DFT results

Q: What does LDA give for hexagonal sodium bismuthide in P63/mmc?
A: The ΔH_f is -0.4 eV/atom.
When Na3Bi (P63/mmc) is measured, the formation enthalpy is -180 kJ/mol, or -0.46 eV/atom (powder, experimental enthalpy quoted from thermochemical tables).

Q: What does PET-MAD-S 1.6 (machine-learned potential) give for CdCu2 in I4/mmm?
A: The ΔH_f is 0.1 eV/atom.
As measured, CdCu2 (MgZn2 type (C14), P63/mmc) has a formation enthalpy of -6.4 kJ/mol (298 K).

Task: estimate the PET-OMAD-S+D3(BJ) (machine-learned potential) result for BiSb5Se3Te6 in Cm.
Answer: ΔH_f -0.2 eV/atom

Q: What does MACE-MPA-0+D3(BJ) (machine-learned potential) give for Be2MgZn2O5 in Cm?
A: The ΔH_f is -2.3 eV/atom.

Task: estimate the PBE result for GaB2N2As in Cm (remark: doubtful: it includes the strain energy of another functional's geometry).
Answer: ΔH_f -0.1 eV/atom

Q: What does PBE give for SrCaSi in Pnma?
A: The ΔH_f is -0.5 eV/atom.

Task: estimate the r2SCAN+rVV10 result for Ba4HgCdSn2 in R-3m.
Answer: ΔH_f -0.7 eV/atom

Q: What does PBE give for GaAl3B2P6 in Cm?
A: The ΔH_f is -0.3 eV/atom.

Q: What does PET-OMAD-S (machine-learned potential) give for TaNbC2 in C2/m?
A: The ΔH_f is -0.7 eV/atom.

Q: What does MACE-MPA-0 (machine-learned potential) give for La4Hf2ZrO12 in R-3?
A: The ΔH_f is -3.7 eV/atom.

Task: estimate the PET-MAD-S 1.6 (machine-learned potential) result for Pd2AuSn2 in P3m1.
Answer: ΔH_f -0.4 eV/atom

Task: estimate the PET-MAD-S 1.6 (machine-learned potential) result for WMoGeSi3 in Amm2.
Answer: ΔH_f -0.3 eV/atom

Task: estimate the PBE result for RbYCdAs2 in Cmc21 (remark: doubtful: it includes the strain energy of another functional's geometry).
Answer: ΔH_f -0.7 eV/atom

Task: estimate the PBE result for In2AlGaMg2O8 in Pm.
Answer: ΔH_f -2.2 eV/atom

Q: What does r2SCAN+rVV10 give for KAg3Se2 in C2/m (remark: doubtful: it includes the strain energy of another functional's geometry)?
A: The ΔH_f is -0.5 eV/atom.

Q: What does PBE give for In2AlGaAsSb3 in Amm2 (remark: doubtful: it includes the strain energy of another functional's geometry)?
A: The ΔH_f is -0.1 eV/atom.

Task: estimate the PBEsol+D3(BJ) result for CdHgI4 in P-4m2 (remark: doubtful: it includes the strain energy of another functional's geometry).
Answer: ΔH_f -0.7 eV/atom

Q: What does PBEsol give for Hf3SiO8 in R-3 (remark: doubtful: it includes the strain energy of another functional's geometry)?
A: The ΔH_f is -3.2 eV/atom.

Task: estimate the SevenNet-0 (machine-learned potential) result for Pd3PtGe4 in Pm.
Answer: ΔH_f -0.5 eV/atom

Task: estimate the LDA result for InGa2Al3P6 in P31m.
Answer: ΔH_f -0.5 eV/atom

Q: What does MACE-MPA-0 (machine-learned potential) give for HfZr2GeO8 in Pmmm?
A: The ΔH_f is -3.0 eV/atom.

Task: estimate the PET-OMat-S (machine-learned potential) result for Ca2Mg2HfScGe4 in Amm2.
Answer: ΔH_f -0.5 eV/atom

Q: What does PBE give for PdPt3Ge2Si2 in Pm?
A: The ΔH_f is -0.5 eV/atom.

Task: estimate the SevenNet-0 (machine-learned potential) result for zinc-blende tin carbide.
Answer: ΔH_f 0.7 eV/atom